Calculated properties

1. HfOsSi (hafnium osmium silicide) (space group Ima2): r2SCAN, for the best-conducting or the mean polarisation (remark: above a zero of ε1 at 0.94 eV that is too damped to count) energy of the lowest plasmon for the best-conducting or the mean polarisation 21.66 eV
2. Bi4CdSe7 (space group P-3m1): r2SCAN+rVV10 density 7.43 g/cm³, energy above competing phases 3 meV/atom, cohesive energy 3.02 eV/atom
3. Ag2SbSe3 (space group Pnma), (012)-oriented surface: r2SCAN+rVV10 (remark: perhaps lowered by a distortion) surface energy 0.54 J/m²
4. CrTaO4 (chromium tantalum oxide) (space group I41md): r2SCAN+U largest atomic moment 2.44 μB, magnetisation 0.00 T, lead of parallel spins over the best other order -1 meV per magnetic atom
5. Pd5ZnP (space group P4/mmm), (112) surface: DFT (r2SCAN) surface energy 1.39 J/m²
6. As4S4 (space group C2/c), (101)-oriented surface: r2SCAN+rVV10 surface energy 0.18 J/m²
7. LiPdBi2 intermetallic (space group P-3m1): DFT (r2SCAN) shear modulus 15 GPa, Young's modulus 41 GPa
8. ordered CuInSe1.5S0.5 (space group C2), (001)-oriented surface: r2SCAN+rVV10 surface energy 0.60 J/m²
9. AgCu2SbS4 (space group Pmn21): r2SCANh computed band gap 0.76 eV
10. Rh (space group Fm-3m): phonons alone in r2SCAN, at 300 K mean free path of electrons at 300 K in r2SCAN, with any correction for spin-orbit coupling 7.7 nm, phonon-limited resistivity at 300 K 4.58 μΩ cm [measured: resistivity 4.51 μΩ cm (fcc, 293 K)]
11. SrAg2GeS4 (space group I222): HSE06 with spin-orbit coupling where it matters, over all directions mean electron effective mass 0.27 electron masses
12. chalcopyrite ZnSnAs2 (space group I-42d): HSE06+D3 volume 24.4 Å³ per atom [measured: volume 25.04 Å³/atom (diffraction)]